Calculated properties

## Rb3CrO3F3 (R3), in the Rb3MoO3F3 lattice
HISS results
theoretical E_gap: 4.9 eV

## Ga6AlAs7 (I-4m2)
HISS results
theoretical E_gap: 1.9 eV

## Na3PoF (Pm-3m)
HISS results
theoretical E_gap: 2.6 eV

## Sr2Si2As3P (C2)
HSE06 results
theoretical E_gap: 1.6 eV

## Ba2Te2SeS (P1), -1.2% biaxial strain in the (001) plane
TASK results
theoretical E_gap: 1.1 eV

## SrNi2SiGe (Fmm2)
BEEF-vdW results
theoretical E_gap: 0.0 eV

## SbGaAlAs3 (C2221)
HSE06 results
theoretical E_gap: 0.0 eV

## TaPt (Cmcm), -1.5% (010) biaxial strain
HSE06 results
theoretical E_gap: 0.0 eV
expt.: unstrained TaPt (phase not stated): band gap 0 eV (a metal, no gap)

## MgB2GeN4 (I-42m), +2.4% uniaxial strain along [100], other dimensions held
evGW0@r²SCAN results
theoretical E_gap: 4.6 eV

## MgTl2SiTe4 (I-42m), +1.5% uniaxial strain along [100]
GGA-PBEsol results
theoretical E_gap: 0.4 eV

## CaGa2As2 (R-3m)
r²SCAN-L results
remark: doubtful: the gap is so narrow that the bands may be crossed or inverted
theoretical E_gap: 0.1 eV

## Ag2LiRhH6 (P-3m1)
HSE12s results
theoretical E_gap: 1.9 eV

## TaZrMoP3 (R3), in the TaNbMoP3 lattice
HSE06 results
theoretical E_gap: 0.0 eV

## Si4Sn3Ge (P1)
HSE06 results
theoretical E_gap: 0.8 eV

## Ba2SrZnS4 (P2/m)
DD-r²SCANH results
theoretical E_gap: 3.2 eV

## Ta2RuRh (Fm-3m)
GGA-PBEsol results
theoretical E_gap: 0.0 eV

## cubic spinel CdIn2O4
LDA results
theoretical E_gap: 1.1 eV

## MgTiAuPt (F-43m)
HSE06 results
theoretical E_gap: 0.0 eV

## KLiO (Cmce)
HSE06 results
theoretical E_gap: 4.1 eV

## GeTe2 (P63mc)
HSE06 results
theoretical E_gap: 0.0 eV
expt.: GeTe2 (amorphous): optical gap 0.85 eV (film, as-deposited by vacuum evaporation, Tauc plot)

## antiperovskite Co4N
HSEsol results
theoretical E_gap: 0.0 eV

## Al3P2Sb (P3m1), -2.4% [11-20] uniaxial strain, lateral dimensions fixed
TPSS results
theoretical E_gap: 0.0 eV

## BaZrF6 (Fm-3m), in the SrZrF6 lattice
r²SCAN results
theoretical E_gap: 8.0 eV

## LaScS2 (P4/mmm)
GGA-PBEsol results
theoretical E_gap: 0.0 eV

## InAl5As6 (R3)
HSE06 results
theoretical E_gap: 2.3 eV

## MgHfN2 (R-3m)
B1WC results
theoretical E_gap: 2.3 eV

## cubic Cu3N, +1.5% (001) biaxial strain
HISS results
theoretical E_gap: 1.3 eV
expt.: unstrained Cu3N (Pm-3m): band gap 1.75 eV

## SnO2 (Pmn21)
AM05 results
remark: doubtful: it relaxed to a cell whose proportions differ from the given one's by over 8%
theoretical E_gap: 0.6 eV
expt.: SnO2 (rutile, P42/mnm): band gap 3.5 eV

## Cu3ScAl2O6 (C2/m)
PBE0 results
theoretical E_gap: 4.3 eV

## hexagonal LiIO3, 5 GPa
GGA-PBEsol results
theoretical E_gap: 3.0 eV
expt.: LiIO3 (P63) at ambient pressure: band gap 4.43 eV (experimental indirect gap at room temperature)

## cubic ZrC, ε_[111] = +1%, uniaxial
HSEsol results
theoretical E_gap: 0.0 eV

## Y3GaN (Pm-3m), ε_[001] = +0.8%, uniaxial
HSE06 results
theoretical E_gap: 0.0 eV